Calculated properties

Crystal & Symmetry & Case & Functional & Remark & Result & lab value \\
\hline
Ruddlesden-Popper Sr2TiO4 & - & - & r²SCANh & - & calculated minimum vertical band gap 3.395 eV & - \\
LaYAl2O6 & P4/mmm & - & evGW0@r²SCAN & - & calculated minimum vertical band gap 5.481 eV & - \\
BaBi2O4 & Fd-3m & - & TASK & - & calculated minimum vertical band gap 2.612 eV & - \\
CSe2 & P4_2/mnm & pressure: 1.5 GPa & TASK & doubtful & me* 1.17 m_0 & - \\
SiH8 & I-4m2 & at 1 GPa & DFT (LDA) & - & min. optical phonon freq. at Γ (imag. as negative) 104.9 cm-1 & - \\
GeSe2 & I-42d & under biaxial strain of -1% in the (110) plane & DFT-PBEsol & - & calculated Eg 1.32 eV & unstrained GeSe2 (amorphous): optical gap = 2.2 eV (optical absorption) \\
La2CuO4 & Cmce & +3% (001) biaxial strain, out-of-plane dimension fixed & SevenNet-l3i5 (machine-learned potential) & - & strain energy 19.82 meV per atom; ⟨σ∥⟩ (tension positive) 7.024 GPa & - \\
Cu2ZnSnS4 & Pmn21 & - & HSE12s & - & calculated Eg 1.46 eV & - \\
CrCdO6I & P-31m & - & PBEsol+DMFT & - & largest paramagnetic-state d-shell local moment at long times 1.949 μ_B; largest instantaneous d-shell moment m_inst 2.480 μ_B; mass enhancement m*/m 2.825 & - \\
RaAs2O6 & P-31m & +2.4% uniaxial strain along [1-100], other dimensions held & DFT (r2SCAN) & doubtful & direction-averaged hole mass mh (harmonic mean) 2.432 m_0 & - \\
MoBr4 & C2/m & - & HISS & - & highest spin moment of any atom 0.941 μ_B & - \\
CO2 & Pa-3 & pressure: 8 GPa & HSE06+D3 & - & me* 0.93 m_0 & - \\
SnNi3S4 & P-43m & - & DFT-PBEsol & - & ΔEf -0.11 eV atom⁻¹ & - \\
WSBr2I2 & P1 & - & DFT (LDA) & doubtful: it includes the strain energy of another functional's geometry & ΔEf -0.61 eV atom⁻¹ & - \\
Pr2Zr2O5S2 & I4/mmm & - & DFT-PBEsol & - & a-axis lattice constant 3.963 Å; c-axis length 23.86 Å; volumetric mass density 5.392 g cm⁻³; average distance from each atom to its closest neighbor 2.270 Å; smallest first-neighbour distance of sulfur 2.884 Å; largest S–ligand distance in the first coordination shell 3.493 Å & - \\
CaCrRh2 & P4/mmm & - & DFT-PBEsol & - & D(E) averaged from about 0.2 eV below to about 0.2 eV above EF 0.802 states/eV per atom; average Fermi velocity 3.154 10⁵ m/s; degree of spin polarisation around EF 35.30 %; Voigt–Reuss–Hill shear modulus 53.63 GPa; Young's modulus (Voigt–Reuss–Hill average) 141.3 GPa; single-crystal elastic constant C11 195.7 GPa & - \\
Bi2AlS4I & C2/m & under biaxial strain of +2% in the (001) plane & DFT (r2SCAN) & - & a-axis lattice constant 12.40 Å; b-axis length 3.908 Å; c-axis length 10.14 Å; volumetric mass density 5.364 g cm⁻³; average distance from each atom to its closest neighbor 2.616 Å; smallest first-neighbour distance of sulfur 2.343 Å & - \\
TaCo2 & Fd-3m & under biaxial strain of +1.5% in the (001) plane & DFT-PBEsol & - & average volume per atom 12.4 A^3/atom & unstrained TaCo2 (Fd-3m): volume = 12.59 Å³/atom (diffraction) \\
CoPt12Li3 & P4/mmm & - & SOGGA & doubtful: it includes the strain energy of another functional's geometry & ΔEf -0.28 eV atom⁻¹ & - \\
KAgRuCl6 & P312 & - & DFT (r2SCAN) & - & average volume per atom 28.2 A^3/atom & - \\
La3Cu2Zn4 & C2/m & - & DFT (r2SCAN) & - & D(E) averaged from about 0.2 eV below to about 0.2 eV above EF 0.807 states/eV per atom & - \\
LiZrRhGe & F-43m & - & DFT-PBEsol & - & calculated minimum vertical band gap 1.933 eV & - \\
TiVSn2S8 & P2/m & under biaxial strain of +2% in the (001) plane & HSE06+D3(BJ) & - & magnetic moment 0.08 μB per atom & - \\
V4AuAlGe2 & P-6m2 & - & hybrid DFT (HSE06) & - & D(E) averaged from about 0.2 eV below to about 0.2 eV above EF 0.701 states/eV per atom & - \\